Calculated properties

ordered Hf₀.₅Ti₀.₅Ru in P4/mmm, #123 (using the HfRu₂In cell parameters) was studied in HSE06, where its computed band gap equals 0.00 eV. MgGeP₂O₈ in C2/m, #12 was studied in PBEsol (remark: doubtful), where its hole mass (harmonic mean over directions) equals 1.822 m_e. Within DD-RSH-CAM, Cs2SrCdCl6 in Fm-3m is found to have a computed band gap of 7.49 eV. Cs₅CuSb₂ in R3̄m, #166 was studied in PET-OMat-S (machine-learned potential), where its formation energy equals -0.34 eV per atom. BeZnSe₂ in P4̄m2, #115 (+1% uniaxial deformation along [001]) was studied in B1WC, where its computed smallest direct gap equals 3.320 eV. Within HSE06, B2NP in Pmc21 is found to have a computed band gap of 1.96 eV. Within r2SCAN+D3(BJ), Ba₄RhAsBrCl in P2/m, #10 (remark: doubtful) is found to have a hole mass (harmonic mean over directions) of 1.210 m_e. Cu2ZnGeTe4 in I-4 (-1.5% biaxial strain in the (001) plane) was studied in PBEsol, where its energy relative to the unstrained cell equals 2.652 meV/atom and its mean in-plane stress, positive in tension equals -1.106 GPa. Within PBEsol on HSE06 bands+SOC, ordered In₀.₂₅Ga₀.₂₅Al₀.₅N in Amm2, #38 (biaxial ε∥ = -0.5%, (001) plane) is found to have an electron mobility at 300 K (mean over directions) of 1032 cm²/(V s), an electron mobility at 300 K (in the strained plane, on average) of 1057 cm²/(V s), an electron mobility at 300 K (normal to the strained plane) of 982.0 cm²/(V s), a hole mobility at 300 K (mean over directions) of 74.26 cm²/(V s), a hole mobility at 300 K (in the strained plane, on average) of 88.63 cm²/(V s) and a hole mobility at 300 K (normal to the strained plane) of 45.51 cm²/(V s). NaIF₂ in P6₃/mmc, #194 was studied in r²SCAN (remark: doubtful), where its static dielectric constant equals 7.3. Within LDA, K3LuTa2O8 in P-3m1 (remark: doubtful) is found to have a hole mass (harmonic mean over directions) of 3.699 m_e. Experimentally, NaRhO2 (R-3m) has a band gap of 1.8 eV (298 K, UV-vis diffuse reflectance). Within HSE06, NaRhO₂ in R3m, #160 is found to have a computed smallest direct gap of 3.222 eV. Fe3Al in Fm-3m was studied in LDA (remark: doubtful), where its lowest optical phonon at the zone centre (negative if imaginary) equals 240.3 cm⁻¹. ordered Sc₀.₂₅In₀.₂₅Al₀.₅N in P4̄m2, #115 (biaxial ε∥ = -1.2%, (100) plane) was studied in PBEsol, where its computed smallest direct gap equals 2.027 eV. BaRh2GaAs in I4mm (+1% biaxial strain in the (100) plane, other dimensions held) was studied in r²SCAN (remark: without LO-TO splitting), where its highest zone-center phonon equals 257 cm⁻¹. ordered Ta₀.₅Nb₀.₅Co₅ in C2/m, #12 was studied in SevenNet-l3i5 (machine-learned potential), where its shear modulus (Hill average) equals 66.59 GPa, its Young's modulus (Hill average) equals 179.4 GPa, its highest zone-centre vibration of the computed cell equals 261.6 cm⁻¹, its energy of mixing from TaCo5 and NbCo5 in the Cmmm structure equals 0.178 meV/atom, its Poisson's ratio (Hill average) equals 0.347 and its longitudinal speed of sound in a polycrystal equals 5.292 km/s. Within r²SCAN, MgGeAs2 in Pna21 (remark: doubtful) is found to have a mean electronic relative permittivity of 9.667 and a long-wavelength refractive index (mean over directions) of 3.109. Within r²SCAN, Mo₅Pt in Cmmm, #65 is found to have an elastic Debye temperature of 345.8 K. 15R-zinc monosulfide (biaxial ε∥ = +1.6%, (0001) plane) was studied in Stillinger-Weber (force field), where its energy relative to the unstrained cell equals 2.842 meV/atom and its mean in-plane stress, positive in tension equals 1.455 GPa. Within LDA+U, CdB2GeO6 in R-3 is found to have a mean electronic relative permittivity of 3.735, a long-wavelength refractive index (mean over directions) of 1.933 and a birefringence (extraordinary less ordinary index) of -0.131. Within PET-MAD-S 1.6 (machine-learned potential), Ga₂GeSe in I4̄2d, #122 is found to have a shear modulus (Hill average) of 30.62 GPa, a Young's modulus (Hill average) of 78.64 GPa, an elastic constant C11 of 86.80 GPa, an elastic constant C12 of 48.96 GPa, an elastic constant C13 of 45.22 GPa and an elastic constant C33 of 94.10 GPa. La₄Au₃Zn in P4/mmm, #123 (pressurized to 8 GPa) was studied in MS-PBEl, where its density of states within about 0.2 eV of the Fermi level equals 0.801 states/eV per atom. SrHN in I4mm, #107 was studied in optB88-vdW, where its elastic constant C13 equals 24.24 GPa, its elastic constant C33 equals 134.9 GPa, its elastic constant C44 equals 11.01 GPa and its Poisson's ratio (Hill average) equals 0.302. Within vdW-DF2, BaZnIn₃ in I4mm, #107 is found to have a formation energy of -0.39 eV per atom. Within r²SCAN, MgPb3S2Se2 in Pmm2 (remark: without LO-TO splitting) is found to have a highest zone-center phonon of 213 cm⁻¹. Within r²SCAN, PdAu₂Sn₄ in R3̄m, #166 (ε = +3% along [0001], all other strain components zero) (remark: without LO-TO splitting) is found to have a highest zone-center phonon of 151 cm⁻¹. In the lab, unstrained Al2S3 (wurtzite) shows a band gap of 4.1 eV (298 K). Within DD-RSH-CAM, dialuminum trisulfide (Al₂S₃) in P3m1, #156 (using the Al₂Se₃ cell parameters) is found to have a computed band gap of 3.64 eV. Within r²SCAN, TaW2Mo2 in I4/mmm is found to have a density of states within about 0.2 eV of the Fermi level of 0.335 states/eV per atom, a Drude plasma energy (mean over directions) of 6.140 eV, a Drude plasma energy (in the basal plane) of 6.332 eV, a Drude plasma energy (along c) of 5.737 eV, a resistivity times mean free path, ρλ (mean over directions) of 11.63 10⁻¹⁶ Ω m² and a resistivity times mean free path, ρλ (in the basal plane) of 10.99 10⁻¹⁶ Ω m². Nb₂PtPd in I4/mmm, #139 (using the Nb₂PtNi cell parameters) was studied in r²SCAN, where its density of states within about 0.2 eV of the Fermi level equals 0.616 states/eV per atom, its mean Fermi velocity equals 5.986 10⁵ m/s, its Drude plasma energy (mean over directions) equals 6.970 eV, its Drude plasma energy (in the basal plane) equals 7.083 eV, its Drude plasma energy (along c) equals 6.739 eV and its resistivity times mean free path, ρλ (mean over directions) equals 7.693 10⁻¹⁶ Ω m². Cs2CaCl2I2 in I4/mmm (+3% uniaxial strain along [100]) was studied in r²SCAN (remark: without LO-TO splitting), where its highest zone-center phonon equals 252 cm⁻¹. Within r2SCAN+D3(BJ)-ATM, caesium hexafluoroosmate(V) (CsOsF₆) in R3̄, #148 (-3% uniaxial deformation along [11̄00]) is found to have a magnetic moment of 0.38 μB per atom. Au2In2BiSb in P-4m2 (+3% biaxial strain in the (001) plane) was studied in PBEsol, where its computed band gap equals 0.00 eV.